DFT results

Formula  Symmetry  Case  experimental value  Theory  Result
strontium diazenide  No. 139  -  a = 3.805, c = 6.296 Å (298 K, powder X-ray diffraction)  DFT-r2SCAN  lattice constant a 3.810 Å; c 6.288 Å
Hf2Zr2CN3  No. 44  -  -  DFT-PBEsol  lattice constant a 4.548 Å; lattice parameter b 4.550 Å; c 9.125 Å
zinc telluride  -  point defect Al_Zn, dopant: Al, 12.5%  -  DFT-PBE  lattice constant a 6.236 Å; mean distance between the dopant and its 4 nearest neighbours 2.729 Å; atomic volume change ΔΩ/Ω_0 2.792 %
sodium lanthanum oxide  No. 166  point defect Li_Na, 1/7 substitution  -  DFT-PBEsol  lattice constant a 3.649 Å; c 16.40 Å; mean distance between the dopant and its 6 nearest neighbours 2.550 Å; atomic volume change ΔΩ/Ω_0 -0.975 %
TaTi4C5  No. 166  -  -  DFT-PBEsol  lattice constant a 3.066 Å; c 37.37 Å
NaCl-type barium sulfide  -  point defect Br_S, 1/16 substitution  -  DFT-PBEsol  lattice constant a 6.366 Å; mean distance between the dopant and its 6 nearest neighbours 3.309 Å; atomic volume change ΔΩ/Ω_0 0.184 %
K2Pb2PSb  No. 156  point defect Si_P, 1/4 substitution  -  DFT-PBE  lattice constant a 4.461 Å; c 12.64 Å; mean distance between the dopant and its 3 nearest neighbours 2.831 Å; atomic volume change ΔΩ/Ω_0 0.571 %
WAlBi  No. 107  -  -  DFT-PBE  lattice constant a 3.523 Å; c 9.154 Å; density 12.27 g/cc; ⟨d_NN⟩ 2.804 Å; average nearest-neighbor distance around Bi (CN = 10) 2.981 Å
C49 titanium disilicide  -  -  density = 3.85 g/cm³ (C49, X-ray); TiSi2 (Cmcm): a = 3.55, b = 13.49, c = 3.55 Å (film, X-ray diffraction, on the paper's own axes)  DFT (LDA)  lattice constant a 3.493 Å; lattice parameter b 13.28 Å; c 3.534 Å; density 4.215 g/cc; ⟨d_NN⟩ 2.470 Å; smallest interatomic separation 2.376 Å
MgZnSe2  P3m1  Ga substituting for Mg, 11.1% Ga  -  DFT-r2SCAN  lattice constant a 4.105 Å; c 6.747 Å; mean distance between the dopant and its 4 nearest neighbours 2.554 Å; atomic volume change ΔΩ/Ω_0 0.401 %
beta-tungsten carbide  -  -  a = 4.266 Å (γ, cubic B1); WC (simple hexagonal, P-6m2): density = 15.7 g/cm³  DFT-PBEsol  lattice constant a 4.346 Å; density 15.85 g/cc; ⟨d_NN⟩ 2.173 Å; average nearest-neighbor distance around W (CN = 6) 2.173 Å
ordered GaP0.5Sb0.5  No. 115  point defect Si_P, 1/8 substitution  -  DFT-PBE  lattice constant a 4.134 Å; c 5.905 Å; mean distance between the dopant and its 4 nearest neighbours 2.446 Å; atomic volume change ΔΩ/Ω_0 0.139 %
ordered W0.5Mo0.5O3  No. 129  -  -  DFT-r2SCAN  lattice constant a 5.294 Å; c 8.041 Å
Hf3ZrSe8  P2/m  V substituting for Hf (site 2 of 2), 1 in 6  -  PBE+D3(BJ)  lattice constant a 6.028 Å; lattice parameter b 7.344 Å; c 6.372 Å; mean distance between the dopant and its 6 nearest neighbours 2.562 Å; atomic volume change ΔΩ/Ω_0 -3.093 %
ordered Hf0.25Zr0.75O2  No. 25  vanadium atom occupying a Zr lattice site (site 2 of 2), 1/6 substitution  -  DFT-r2SCAN  lattice constant a 3.514 Å; lattice parameter b 7.264 Å; c 5.225 Å; mean distance between the dopant and its 4 nearest neighbours 1.855 Å; atomic volume change ΔΩ/Ω_0 -0.894 %
Li4CaN2  No. 141  -  -  DFT-PBEsol  lattice constant a 3.738 Å; c 25.31 Å
ordered Cd0.75Zn0.25Te  No. 215  -  -  DFT-PBE  lattice constant a 6.486 Å
Ta2WTiSi4  No. 25  -  -  DFT-r2SCAN  lattice constant a 3.011 Å; lattice parameter b 7.881 Å; c 5.171 Å
ordered ZnS0.5Se0.5  No. 31  point defect As_S, dopant: As, 12.5%  -  DFT-PBE  lattice constant a 3.962 Å; lattice parameter b 7.916 Å; c 5.590 Å; mean distance between the dopant and its 4 nearest neighbours 2.412 Å; atomic volume change ΔΩ/Ω_0 0.751 %
Co3PdGeSi3  R3  Al substituting for Co, 8.33% Al  -  DFT-PBEsol  lattice constant a 6.436 Å; c 8.058 Å; mean distance between the dopant and its 13 nearest neighbours 2.649 Å; atomic volume change ΔΩ/Ω_0 2.287 %
2H-molybdenum disulphide  -  -  a = 3.16 Å (2H)  rev-vdW-DF2  lattice constant a 3.167 Å; c 12.32 Å
Sc4InAl2GaN8  No. 10  point defect Ge_Al, 1/4 substitution  -  DFT-PBEsol  lattice constant a 5.408 Å; lattice parameter b 3.094 Å; c 10.30 Å; mean distance between the dopant and its 6 nearest neighbours 2.149 Å; atomic volume change ΔΩ/Ω_0 1.249 %
ordered Hf0.75Zr0.25S2  No. 164  point defect Ta_Hf (site 1 of 2), 1/9 substitution  -  rVV10  lattice constant a 3.653 Å; c 23.41 Å; mean distance between the dopant and its 6 nearest neighbours 2.515 Å; atomic volume change ΔΩ/Ω_0 -1.137 %
ordered Mg0.5Cd0.5Se  No. 122  -  -  DFT-PBEsol  lattice constant a 6.001 Å; c 12.06 Å; density 4.507 g/cc; ⟨d_NN⟩ 2.585 Å; smallest interatomic separation 2.568 Å